crystal  symmetry  system  functional  remark  result  experimental value
Mn₂Fe₃Ni₇  Fmmm  (001) in-plane biaxial strain of -0.5%  DFT (PBEsol)  -  calculated energy band gap 0.00 eV  -
HgZnSiSe₂S₂  P4̄  -  mBJ  -  CBM effective mass 0.28 m0  -
ordered Zn₀.₈₇₅Cd₀.₁₂₅S  P3m1  -  DFT (PBE)  -  volume 20.9 Å^3/atom  -
W₂CuPt  Pmm2  cell parameters taken from W₂IrPt  DFT (r2SCAN)  -  avg. NN distance rNN 2.703 Å; average of the 12 shortest interatomic distances from the Cu site 2.768 Å  -
columbite-type SnO₂  -  (010) in-plane biaxial strain of +1%  DFT (PBEsol)  without LO-TO splitting  maximum zone-center phonon frequency (no LO-TO splitting) 704 cm⁻¹  unstrained SnO2 (rutile (cassiterite), P42/mnm): highest zone-centre phonon 773 cm⁻¹ (Raman)
Fe₅Ni  R3̄m  (112̄0) in-plane biaxial strain of -1.6%  MACE-MPA-0 (machine-learned potential)  -  strain-induced change in total energy 0.689 meV per atom; average in-plane stress (tensile positive) -0.647 GPa  -
ordered Hf₀.₅Ti₀.₅Ge  Cmmm  -  DFT (PBE)  -  electronic density of states near the Fermi level (within about 0.2 eV) 0.505 states/eV per atom; avg. Fermi velocity vF 3.686 10⁵ m/s  -
Rh  Fm3̄m  -  DFT (PBEsol)  -  incompressibility 291 GPa  bulk modulus 270.4 GPa (measurement temperature between 1 and 300 K)
PdTe₂  Pa3̄  under 1 GPa pressure  DFT (PBEsol)  -  volume 23.4 Å^3/atom  PdTe2 (P-3m1) at ambient pressure: volume 23.90 Å³/atom (113 K, diffraction)
ordered Nb₀.₅Ta₀.₅O₂  I4̄m2  -  DFT (PBE)  -  formation energy per atom -2.55 eV atom⁻¹  -
HgCr₂S₄  Fd3̄m  -  DFT (r2SCAN)  -  maximum local spin moment 3.031 μ_B  ordered moment 2.71 μB (for Cr, 4.2 K)
Na₂SeO  P6̄m2  under 2.5 GPa pressure  PET-MAD-S 1.6 (machine-learned potential)  -  volume 17.5 Å^3/atom  -
Hf₅Ge₃  P6₃/mcm  (101̄0) in-plane biaxial strain of -0.5%  DFT (r2SCAN)  -  volume 18.7 Å^3/atom  -
Bi₂Pd  I4/mmm  (001) in-plane biaxial strain of +2.4%  DFT (PBEsol)  -  electronic density of states near the Fermi level (within about 0.2 eV) 0.392 states/eV per atom; avg. Fermi velocity vF 8.677 10⁵ m/s  -
AgTaO₃  R3̄c  uniaxial strain ∥ [0001]: -1.5%  DFT (LDA)  -  volume 11.6 Å^3/atom  unstrained AgTaO3 (R3c): volume 12.10 Å³/atom (diffraction)
K₂CaV₄O₁₂  P4/mmm  -  PBE+U  -  magnetization M 0.00 μB per atom  -